Calculated properties

When double perovskite La$_2$MgZrO$_6$ is calculated with HSE06, the ΔH$_f$ is -3.44 eV atom⁻¹.
When triclinic Tl$_2$AgBSe$_4$ (P-1, no. 2) is calculated with r2SCAN+rVV10, the calculated band gap is 1.15 eV.
We ran r2SCAN on triclinic Na$_2$CuCoF$_6$ (P-1, no. 2) and found that its energy of bipolar splitting is 0.00 eV.
When ZrReB (Pmma) is calculated with r2SCAN, the volume is 13.7 Å^3/atom.
We ran r2SCAN on LiNiSi2 (Cmcm) and found that its bulk modulus is 118 GPa.
We ran HSE06 on triclinic LaCoO$_3$ (P-1, no. 2) and found that its net magnetic moment μ is 0.40 μ_B/atom. Experiment gives LaCoO3 (phase not stated) a saturation moment per atom of 0.14 μB (epitaxial film under tensile strain).
When tetragonal Cs$_2$CoCl$_5$ (P4/mmm, no. 123) is calculated with r2SCAN+U+rVV10, the crystallographic density D$_x$ is 3.31 g/cm³ and the ΔE vs. competing phases is 57 meV/atom.
We ran PBE on hexagonal Sc$_6$RuTe$_2$ (P-62m, no. 189) and found that its crystallographic density D$_x$ is 5.19 g/cm³, its ΔE vs. competing phases is -22 meV/atom, its E$_{coh}$ is 4.76 eV atom⁻¹ and its DOS at E$_F$ is 1.07 per eV per atom.
We ran HSE06 on orthorhombic PaCI (Pmmn, no. 59) and found that its calculated band gap is 2.11 eV.
When trigonal Li$_2$ZrN$_2$ (P-3m1, no. 164) is calculated with r2SCAN, the ΔH$_f$ is -1.31 eV atom⁻¹.
When hexagonal TlAgSe (P-62m, no. 189) is calculated with PBE, the volume is 25.1 Å^3/atom. As measured, TlAgSe (Pnma) has a volume of 25.11 Å³/atom (diffraction).
We ran r2SCAN+rVV10 on hexagonal CuNb$_3$Se$_6$ (P-62m, no. 189) and found that its volume is 21.1 Å^3/atom.